Calculations on tetragonal Al4ZnCu (space group I41/amd) with DFT (r2SCAN) yield an atomic volume of 16.4 Å³/atom.

Calculations on monoclinic La6P2Se3S (space group C2) with DFT (r2SCAN) yield an atomic volume of 27.8 Å³/atom.

Calculations on tetragonal AgRu2Mg3 (space group P4/mmm) with DFT (PBEsol) (remark: without LO-TO splitting) yield a maximum zone-center phonon frequency (no LO-TO splitting) of 337 1/cm.

Calculations on monoclinic ordered In0.5Ga0.5N (space group Cm) with hybrid DFT (HSE06) yield an atomic volume of 13.3 Å³/atom.

Calculations on BaLaCuS2Se (space group Cmcm) with DFT (PBEsol) yield a computed E_gap of 1.18 eV.

Calculations on monoclinic CaN2Cl2 (space group C2/m) with r2SCAN+rVV10 yield a formation energy from the elements of -1.68 eV/atom.

Calculations on rhombohedral P2SSe2 (space group R-3m) with M06-SX yield a computed E_gap of 0.73 eV.

With DFT (PBEsol), we obtain for La3Y3Au4Zn2 (space group I4/mmm) a formation energy from the elements of -0.62 eV/atom.

Calculations on cubic ScGd3O (space group Pm-3m) (-2.4% equibiaxial strain in (001)) with hybrid DFT (HSE06) (remark: not the ground state) yield an electronic DOS in a window of about ±0.2 eV centered on the Fermi energy of 0.522 states/eV per atom, a DOS spin polarization near E_F of 13.23 %, a highest spin magnetic moment among all atomic sites of 7.316 μB, an E(ε) − E(0) of 9.292 meV atom⁻¹ and an average in-plane normal stress (+ tensile, − compressive) of -2.680 GPa.

Calculations on monoclinic Ga2Li2Se3Te (space group C2) with DFT (PBEsol) yield a v_t (polycrystal) of 1.905 km s⁻¹ and a θ_D from the mean sound velocity of 218.4 K.

With LC-ωPBE, we obtain for CrVO4-type GaPO4 (space group Cmcm) a computed E_gap of 11.21 eV. Experimentally, GaPO4 (P3121) has a band gap of 7.1 eV.

With DFT (r2SCAN), we obtain for monoclinic CsI2 (space group C2/m) an atomic volume of 55.7 Å³/atom.

Calculations on tetragonal CuSrSbF (space group P4/nmm) with DFT (r2SCAN) yield an electronic DOS in a window of about ±0.2 eV centered on the Fermi energy of 0.237 states/eV per atom.

With optB88-vdW, we obtain for tetragonal Al2ZnZr (space group P4/mmm) an atomic volume of 17.1 Å³/atom.

With DFT-LDA, we obtain for tetragonal RbCsGeF4Br2 (space group I-4m2) a highest Γ-point phonon frequency of the simulation cell of 566.6 1/cm and a Rb2GeF4Br2–Cs2GeF4Br2 mixing energy (I4/mmm endmembers as reference) of 4.937 meV atom⁻¹.

Calculations on BeCdGe2As4 (space group I-4) with DFT-LDA (remark: doubtful: it includes the strain energy of another functional's geometry) yield a formation energy from the elements of -0.07 eV/atom.

Calculations on cubic PbHg3Se4 (space group P-43m) with DFT-LDA yield a formation energy from the elements of -0.17 eV/atom.

With DFT (PBEsol), we obtain for monoclinic InGaMgSe2Te2 (space group C2) a lowest zone-center optical phonon frequency (negative if imaginary) of 55.03 1/cm.

With DFT (r2SCAN), we obtain for cubic W3Nb (space group Fm-3m) an electronic DOS in a window of about ±0.2 eV centered on the Fermi energy of 0.384 states/eV per atom, a Fermi velocity averaged over the Fermi surface of 8.317 10⁵ m/s, an isotropic shear modulus μ (Hill approximation) of 125.3 GPa, a Young's modulus (Voigt–Reuss–Hill average) of 327.6 GPa, a c11 of 486.8 GPa and a c12 of 182.0 GPa.

Calculations on SrOs2O6 (space group P-31m) with SevenNet-l3i5 (machine-learned potential) yield an atomic volume of 14.4 Å³/atom.

With DFT (PBEsol), we obtain for cubic La2BaO4 (space group Fd-3m) (remark: without LO-TO splitting) a maximum zone-center phonon frequency (no LO-TO splitting) of 482 1/cm.

With vdW-DF-C09, we obtain for tetragonal MoSrF6 (space group I4/m) (uniaxial strain ε = +2% along [110]) an electronic DOS in a window of about ±0.2 eV centered on the Fermi energy of 0.947 states/eV per atom, a DOS spin polarization near E_F of 100 % and a highest spin magnetic moment among all atomic sites of 1.618 μB.

With mBEEF, we obtain for Ti8Fe3Ni (space group P422) (on the lattice of Zr8Fe3Ni) an electronic DOS in a window of about ±0.4 eV centered on the Fermi energy of 1.296 states/eV per atom.

With DFT (PBEsol), we obtain for monoclinic SnMgPAs (space group Cc) an atomic volume of 26.1 Å³/atom.

Calculations on Lu2C3N6 (space group R32) (+2.25% biaxial strain in the (10-10) plane, other dimensions held) with DFT (PBEsol) yield a low-frequency dielectric constant of 9.7.

Calculations on monoclinic Tl2NaKBr4 (space group P2/m) with MACE-MPA-0 (machine-learned potential) yield a lowest zone-center optical phonon frequency (negative if imaginary) of 25.75 1/cm.

With DFT (PBEsol), we obtain for rhombohedral Cr2Se3 (space group R-3c) an electronic DOS in a window of about ±0.2 eV centered on the Fermi energy of 0.107 states/eV per atom, a DOS spin polarization near E_F of 77.82 % and a highest spin magnetic moment among all atomic sites of 2.904 μB. As measured, Cr2Se3 (R-3) has an ordered moment of 2.6 μB (for Cr, 6.5 K, quoted from the magnetic structure study of Adachi et al.).

Calculations on tetragonal MoAuLiO4 (space group I-4) with DFT (PBEsol) yield a formation energy from the elements of -1.45 eV/atom.

With PET-OMat-S (machine-learned potential), we obtain for tetragonal ZnCu3Sc2Mg2 (space group P-4m2) a formation energy from the elements of -0.23 eV/atom.

With DFT (PBEsol), we obtain for L10 PtFe (under 3 GPa) a computed E_gap of 0.00 eV.

Calculations on Cd6S5Se (space group C2/m) with r2SCAN+SOC yield an atomic volume of 20.7 Å³/atom.

With DFT (PBEsol), we obtain for orthorhombic Cu4PdLa (space group Cmmm) an electronic DOS in a window of about ±0.2 eV centered on the Fermi energy of 0.480 states/eV per atom, an isotropic shear modulus μ (Hill approximation) of 46.80 GPa, a Young's modulus (Voigt–Reuss–Hill average) of 124.8 GPa, an isotropic Poisson ratio (VRH) of 0.333, a polycrystalline longitudinal sound velocity of 4.590 km s⁻¹ and a v_t (polycrystal) of 2.295 km s⁻¹.